Calculated properties

We ran GGA-PBEsol on BaIn2 [Imma] and found that its volume per atom is 31.2 Å3/atom.
When TaWInC [P-6m2] is calculated with HSE06, the lowest optical phonon frequency at Γ (imaginary shown as negative) is 52.15 cm⁻¹.
When ZrAl2Si2 [P-3m1] is calculated with HSE06 (remark: doubtful: it includes the strain energy of another functional's geometry), the ΔH_f is -0.25 eV per atom.
We ran r²SCAN on silver(I) carbonate [P21/m] (at 12 GPa) (remark: without LO-TO splitting) and found that its highest Γ-point phonon frequency is 1585 cm⁻¹.
We ran MACE-MPA-0 (machine-learned potential) on Ba4Hf3PbO12 [P4/mmm] and found that its ΔH_f is -3.10 eV per atom.
We ran GGA-PBEsol on MgGaAlS3Te [P1] and found that its static ε_r is 9.0.
When otavite (CdCO3) [R-3c] (at 4.5 GPa) is calculated with M08-HX, the calculated E_g^dir is 9.017 eV.
When MgScTi [P3m1] is calculated with HSE12, the volume per atom is 21.4 Å3/atom.
When Mg5CdSe6 [P31m] is calculated with r²SCAN, the ΔH_f is -1.35 eV per atom.
When PbSi2CGe2 [P3m1] (+3% biaxial strain in the (11-20) plane) is calculated with PET-OMat-S (machine-learned potential), the strain-induced change in total energy is 17.73 meV/atom and the average of the two in-plane principal stresses (tension taken as positive) is 4.211 GPa.
We ran DD-RSH-CAM on solid hydrogen peroxide (HO) (at 6 GPa) and found that its calculated energy gap is 10.94 eV.
When ordered ZrPtSe3.5Te0.5 [P3m1] is calculated with rVV10, the electronic density of states near the Fermi level (within about 0.4 eV) is 0.293 states/eV per atom, the G_Hill is 24.06 GPa, the Young's modulus (Voigt–Reuss–Hill average) is 60.66 GPa, the stiffness matrix element C11 is 119.3 GPa, the stiffness matrix element C12 is 34.80 GPa and the stiffness matrix element C13 is 22.04 GPa.
When Li2H6SO3 [Amm2] is calculated with AFQMC, the cohesive energy is 3.550 eV per atom.
We ran r2SCAN+D3(BJ) on C2ClNO [P-1] (at 6 GPa) and found that its volume per atom is 13.0 Å3/atom.
When Hf2TaVS4Se4 [C2/m] is calculated with MS0, the calculated energy gap is 0.00 eV.
We ran HSE06 on Cs3SO4Br [P-43m] and found that its lowest optical phonon frequency at Γ (imaginary shown as negative) is -44.07 cm⁻¹.
When Sc2Ni2Ge [Immm] is calculated with PET-OMat-S (machine-learned potential), the G_Hill is 41.31 GPa, the Young's modulus (Voigt–Reuss–Hill average) is 110.3 GPa, the ν_VRH is 0.336, the longitudinal wave velocity of the polycrystalline aggregate is 5.344 km/s, the polycrystalline transverse sound velocity is 2.659 km/s and the elastic-constant Debye temperature T_D is 353.2 K.
We ran GGA-PBEsol on La6MoO12 [R-3] and found that its stiffness matrix element C33 is 214.1 GPa, its stiffness matrix element C44 is 53.96 GPa, its ν_VRH is 0.321, its longitudinal wave velocity of the polycrystalline aggregate is 5.699 km/s, its polycrystalline transverse sound velocity is 2.928 km/s and its elastic-constant Debye temperature T_D is 390.7 K.
When molybdenum [Pm-3n] is calculated with PET-OMAD-S (machine-learned potential), the K_0 is 259 GPa. In the lab, Mo (Im-3m) shows a bulk modulus of 260.7 GPa (ultrasonic interferometry).
When barium calcium tungstate [C2/m] (-1% uniaxial strain along [001]) is calculated with rev-vdW-DF2, the volume per atom is 15.0 Å3/atom. As measured, unstrained Ba2CaWO6 (I4/m) has a volume of 14.76 Å³/atom (diffraction).
We ran HISS on Ga3AlNSbAs2 [Pm] and found that its volume per atom is 20.2 Å3/atom.
When Mn6GaSn2Si3 [Cmmm] is calculated with MACE-MPA-0 (machine-learned potential), the lowest optical phonon frequency at Γ (imaginary shown as negative) is 62.48 cm⁻¹.
When VW2 [P-3m1] is calculated with GGA-PBEsol, the electron-phonon resistivity at 300 K is 4.3 μΩ cm.
We ran r2SCAN+SOC on BaZnGe [P4/nmm] and found that its electronic density of states near the Fermi level (within about 0.4 eV) is 0.181 states/eV per atom.
When YNb2Ni2 [I4/mmm] is calculated with optB86b-vdW, the electronic density of states near the Fermi level (within about 0.2 eV) is 1.425 states/eV per atom.
We ran HSE06 on Zr4CuZn [P4/mmm] and found that its volume per atom is 20.0 Å3/atom.
When LiIrTe2 [P63/mmc] is calculated with r²SCAN (remark: doubtful: two programs disagree under PBEsol), the ΔH_f is -0.46 eV per atom.
When InAl2PAs2 [Imm2] (at 2 GPa) is calculated with GGA-PBEsol, the calculated energy gap is 1.39 eV.
When Zn3SSe2 [P3m1] is calculated with WC, the calculated E_g^dir is 1.601 eV.
When YRh [Pm-3m] (on the lattice of ScRh) is calculated with GGA-PBEsol, the electronic density of states near the Fermi level (within about 0.2 eV) is 0.501 states/eV per atom and the mean Fermi velocity ⟨v_F⟩ is 5.078 10⁵ m/s.
We ran MACE-MPA-0 (machine-learned potential) on YNiGe [P4/nmm] and found that its volume per atom is 18.6 Å3/atom.
When AuCu2Zn [I-4m2] is calculated with r²SCAN (remark: doubtful: differences from other cells or methods may come from unequal k-meshes, smearings or other settings; without LO-TO splitting), the highest Γ-point phonon frequency is 199 cm⁻¹.